[PBEsol+D3(BJ)] zinc-blende CdSe (F-43m), at 6 GPa: calculated band gap = 0.91 eV; vs observed: CdSe (zincblende, F-43m) at ambient pressure: band gap 1.7 eV (300 K)
[TPSS] tungsten selenide WSe3 (P-421m): calculated band gap = 0.37 eV
[PBE] ZnCdGaAl3O8 (R3m), +1.5% biaxial strain in the (0001) plane: calculated band gap = 2.81 eV
[RPBE] ordered LiTa0.5Nb0.5S3 (R3): calculated band gap = 1.18 eV
[revPBE] hafnium zirconium tin selenide HfZrSnSe6 (P3m1), keeping the HfZrTiSe6 lattice: calculated band gap = 0.00 eV
[PBE+D3(BJ)] inverse perovskite Ba3PbO, under biaxial strain of -1.6% in the (001) plane: calculated band gap = 0.00 eV
[PBE0] MgCdZnO3 (P3m1), -1.5% uniaxial strain along [1-100]: calculated band gap = 3.20 eV
[PBE] ordered Mg0.25Cd0.75O (Pm): calculated band gap = 0.34 eV
[HSE06@PBE] ordered In0.5Ga0.5P0.5As0.5 (P3m1), uniaxial strain ε = -2% along [0001]: calculated band gap = 0.79 eV
[TASK] ordered In0.25Ga0.5Al0.25As (Cm), uniaxial strain ε = -0.75% along [001]: calculated band gap = 1.85 eV
[r2SCAN+rVV10] Sb2Se3 (Pnma), uniaxial strain ε = +3% along [010]: calculated band gap = 0.86 eV; vs observed: unstrained Sb2Se3 (orthorhombic, Pnma): band gap 1.2 eV (0 K, approximate)
[r²SCAN] Mg2AsI (R3m): calculated band gap = 1.19 eV
[HSE06] T2-MgAl2C2 (P-3m1), under biaxial strain of -0.8% in the (11-20) plane: calculated band gap = 2.49 eV
[GW (G0W0 from PBE)] Mg2ZnO3 (P-3m1), +2% uniaxial strain along [0001]: calculated band gap = 4.67 eV
[HSE06@PBE] ordered W0.25Mo0.75O3 (Pm), under biaxial strain of +1.5% in the (001) plane: calculated band gap = 3.19 eV
[r²SCAN] W2PtSi3 (Cm), on the lattice of W2GeSi3: calculated band gap = 0.00 eV
[HSE06] ordered Sn0.75Si0.25O2 (C2/m): calculated band gap = 2.70 eV
[PBE+U] ordered Ba0.5Sr0.5TiO3 (Amm2): calculated band gap = 2.40 eV; vs observed: Ba0.5Sr0.5TiO3 (alloy, Pm-3m): optical gap 3.96 eV (film)
[HSE06@PBE] ordered MgSn0.5Si0.5N2 (C2), at 16 GPa: calculated band gap = 3.98 eV
[WC] ordered Ta0.5Nb0.5P2 (Cm), uniaxial strain ε = +1.5% along [100]: calculated band gap = 0.00 eV
[r²SCAN] ordered CdSe0.5Te0.5 (R3m), under biaxial strain of -1.5% in the (0001) plane: calculated band gap = 0.50 eV
[PBE] ordered IrAl0.25Ga0.75 (Im-3m): calculated band gap = 0.00 eV
[LDA] B3N2P (Imm2), under uniaxial strain of +1.6% in the [100] direction, other dimensions fixed: calculated band gap = 0.70 eV
[HSE06] Pb2TeSe (Pmc21), on the lattice of Sn2TeSe (remark: doubtful: the step to a band edge, which was taken from another method's bands, may not hold here): calculated band gap = 0.35 eV; vs observed: unstrained PbSe0.5Te0.5 (alloy, Fm-3m): band gap 0.3 eV (300 K, optical gap)
[PW91] tin gallium oxide SnGa2O4 (Ama2), sheared by +4.5% between the [001] and [100] axes: calculated band gap = 3.02 eV
[rev-vdW-DF2] ordered TiS0.5SeTe0.5 (P3m1), +3% biaxial strain parallel to (0001), zero out-of-plane strain: calculated band gap = 0.00 eV
[HSE06@PBE] rutile MgF2, +3% biaxial strain parallel to (001), zero out-of-plane strain: calculated band gap = 8.77 eV; vs observed: unstrained MgF2 (P42/mnm): band gap 12.4 eV (reflectance)
[HSE06] ordered Ga0.5In0.5As0.5Sb0.5 (P3m1): calculated band gap = 0.38 eV
[PBE0] ordered Ge0.75Si0.25 (P-3m1): calculated band gap = 1.47 eV
[LDA] InBNP (Pmm2): calculated band gap = 0.00 eV
[PBE+D4] demicheleite-(Br) (BiSBr) (Pnma), uniaxial strain ε = +2.4% along [001]: calculated band gap = 1.92 eV; vs observed: unstrained BiSBr (Pnma): optical gap 1.96 eV (optical absorption)
[HSE06@PBE] ordered In0.5Ga0.5N (P3m1): calculated band gap = 1.26 eV; vs observed: In0.5Ga0.5N (alloy, wurtzite, P63mc): band gap 1.75 eV (film, 295 K, optical absorption)